Computed values

Cd$_{4}$Zn$_{2}$Te$_{5}$S [No. 1]; PBEsol; cell volume per atom 30.1 Å³/atom
YNi$_{2}$B$_{2}$C [No. 139]; PBE; cell volume per atom 10.9 Å³/atom
AlTaCSi [No. 160]; PBE; cell volume per atom 13.3 Å³/atom
KI [No. 225]; MACE-MPA-0 (machine-learned potential); cell volume per atom 46.1 Å³/atom; vs measured: volume = 44.09 Å³/atom (diffraction)
AlIn3N4 [Pm-3m]; PET-MAD-S 1.6 (machine-learned potential); cell volume per atom 11.7 Å³/atom
AgBiTeCl$_{2}$ [No. 63]; PBEsol; cell volume per atom 27.7 Å³/atom
Cu2NiSn [P21/m]; PBEsol; cell volume per atom 13.3 Å³/atom; vs measured: Cu2NiSn (Fm-3m): volume = 13.26 Å³/atom (diffraction)
Ni$_{3}$Sn$_{2}$ [No. 62]; MACE-MPA-0 (machine-learned potential); cell volume per atom 15.3 Å³/atom